compound	symmetry	system	method	result	expt.
trigonal CHg₂Ti₂	P-3m1	-	linear response in PBEsol	λ 0.24	-
hexagonal BeGeLi₅Si	P-6m2	-	r2SCAN	theoretical electronic band gap 0.00 eV	-
cubic In₃Se₄V	I-43m	-	r2SCAN	atomic volume 28.2 A^3/atom	-
BaCu2Sb2	I4/mmm	-	r²SCAN+rVV10	hyperbolic window width ΔE 0.13 eV; metric chroma (C*) 1; L* colour parameter 74; CIELAB red–green component -1; b* component in CIE L*a*b* color space 1; lowest plasma energy ħω_p over all polarisations 1.72 eV	-
NiAs-type CrTe	P63/mmc	-	r²SCAN+rVV10	atomic volume 23.4 A^3/atom	volume = 21.31 Å³/atom (diffraction)
K2AuAs	Cmcm	-	r²SCAN+rVV10	theoretical electronic band gap 1.20 eV	-
trigonal NaO₆SbTe	P312	-	r2SCAN	ρ 5.06 g/cm^3; energy relative to the most stable decomposition products -51 meV/atom; cohesive energy per atom 4.01 eV per atom	-
CsInSBr2	Pmc21	-	r²SCAN+rVV10	theoretical electronic band gap 2.98 eV	-
tetragonal SbScTe	P4/nmm	-	r2SCAN	energy relative to the most stable decomposition products 81 meV/atom; N(EF) 0.18 per eV per atom	-
hexagonal Na₂Sb	P-62m	-	r2SCAN	E_f -0.51 eV per atom	-
orthorhombic LiN₃Zr₂	Immm	-	r2SCAN	atomic volume 11.7 A^3/atom	-
trigonal Cl₆Cu₂Zr	P-3	-	r²SCAN+rVV10	atomic volume 22.5 A^3/atom	-
PbHg2F6	P-3m1	-	HSE06	theoretical electronic band gap 2.66 eV	-
SnSeS	P21/m	-	r2SCAN	ρ 4.84 g/cm^3; energy relative to the most stable decomposition products 5 meV/atom; cohesive energy per atom 3.37 eV per atom	-
orthorhombic Ag₂BaPb	Pmmn	-	r2SCAN	atomic volume 28.9 A^3/atom	-
rhombohedral NaO₃Ta	R-3	-	r2SCAN	ε∞ 3.50; frequency of the lowest-lying optic mode at the zone centre 117 cm⁻¹; highest Γ-point phonon frequency including LO–TO splitting 807 cm⁻¹; frequency of the softest polar mode 169 cm⁻¹; Δn(0) 1.36	-
rhombohedral Ag₃F₂	R32	-	r2SCAN	total magnetic moment per atom 0.00 μB per atom	-
orthorhombic As₂Rb₂Sn	Ibam	temperature: 300	r²SCAN+rVV10	lattice thermal conductivity along the most conductive direction at room temperature (BTE, r2SCAN) 1.37 W/mK; isotopically pure average lattice thermal conductivity at room temperature (r2SCAN, BTE) 0.88 W/mK; mean relative phonon linewidth at room temperature (dispersion-corrected r2SCAN) 3.8 %; coherence fraction κC/(κP + κC) at room temperature in vdW-corrected r2SCAN 12 %; τ_4ph⁻¹/τ_tot⁻¹ for heat-carrying modes (r2SCAN-BTE, T = 300 K) 15 %; phonon mean-free-path at a normalised accumulated thermal conductivity of 0.5 at room temperature (Peierls–Boltzmann equation, r²SCAN) 8.9 nm	-
tetragonal AsLiMg	P4/nmm	-	r2SCAN	theoretical minimum direct energy gap 1.93 eV	-
tetragonal Cu₃InPd₄	P4/mmm	-	r2SCAN	phonon-limited resistivity at room temperature along the most conductive direction (r2SCAN) 2.89 micro-ohm cm; resistivity anisotropy ρ_max/ρ_min (r2SCAN) 1.18; Ziman resistivity ρe-ph at T = 77 K (r²SCAN) 0.60 micro-ohm cm; phonon-limited temperature coefficient of resistivity α (r2SCAN, 300 K) 0.352 % per K; Drude scattering time τ at room temperature 40.0 fs; plasma energy ħω_p (r2SCAN) 6.17 eV	-
orthorhombic ClOTl	Pmmn	-	vdW-DF3-opt2	atomic volume 21.2 A^3/atom	-
hexagonal Cl₃Sb	P6₃/mmc	-	HSE06+D3	atomic volume 30.9 A^3/atom	-
antifluorite K₂O	Fm-3m	gap: G0W0, wavelength: 589, thickness: 500	r²SCAN with independent particles and G0W0's gap, at 589 nm	real part of the refractive index at 589 nm (provided the direct gap exceeds the photon energy) 1.71; Δn at 589 nm (for hν < direct Eg) 0.000	-
rhombohedral CuS	R-3m	-	PBEsol	total magnetic moment per atom 0.00 μB per atom	-